Computed values

NiAs-type VP
functional: DFT-PBEsol
density of states within about 0.2 eV of the Fermi energy: 0.600 states/eV per atom
intraband plasma frequency ω_p (isotropic average): 3.206 eV
Drude plasma frequency for light polarized in the basal plane: 2.933 eV
unscreened plasma frequency along c: 3.690 eV
directionally averaged resistivity–mean free path product: 14.51 10⁻¹⁶ Ω m²
resistivity–mean free path product in the basal plane: 15.58 10⁻¹⁶ Ω m²

auricupride (Cu₃Au)
functional: vdW-DF2
density of states within about 0.2 eV of the Fermi energy: 0.295 states/eV per atom

hexagonal NbP (P6̄m2, No. 187)
functional: DFT-PBEsol
intrinsic resistivity at 300 K: 25.0 uOhm cm
experimental value: NbP (I41md): resistivity 73 μΩ cm (300 K)

Nb2W2C3 (I4/mmm)
functional: DFT-PBEsol
softest optical mode frequency at q = 0 (negative if unstable): 106.5 1/cm

CuAu-I AlGaAs₂, -2.4% [001] uniaxial strain
functional: DFT-PBEsol
mean transverse strain ε_trans: 0.802 %

alpha-Sn (Fd3̄m, No. 227), pressure: 2 GPa
functional: PET-OMat-S (machine-learned potential)
cell volume per atom: 35.0 Å³ per atom
experimental value: Sn (Fd-3m) at ambient pressure: volume 34.19 Å³/atom (diffraction)

hexagonal ZrHfN₂ (P6̄m2, No. 187)
functional: DFT-r2SCAN
elastic constant C13: 123.2 GPa
elastic constant C33: 560.8 GPa
elastic constant C44: 117.5 GPa
intraband plasma frequency ω_p (isotropic average): 4.862 eV
Drude plasma frequency for light polarized in the basal plane: 3.395 eV
unscreened plasma frequency along c: 6.919 eV

rhombohedral MgGeN₂ (R3̄m, No. 166)
functional: PBEsol on HSE06 bands with spin–orbit coupling
isotropically averaged electron mobility μ_e at 300 K: 394.4 cm²/Vs
in-plane (basal) electron mobility at 300 K: 441.7 cm²/Vs
electron mobility μ_e in the c direction at 300 K: 299.8 cm²/Vs
average electron mobility μ_e parallel to the strain plane at 300 K: 441.7 cm²/Vs
out-of-plane electron mobility at 300 K under in-plane strain: 299.8 cm²/Vs
μ_h (300 K, directional average): 71.78 cm²/Vs